ZrMo2 Laves phase by DFT-PBEsol => E_form -0.13 eV atom⁻¹ [observed: formation enthalpy = -17.4 kJ/mol (powder, high-temperature direct synthesis calorimetry)]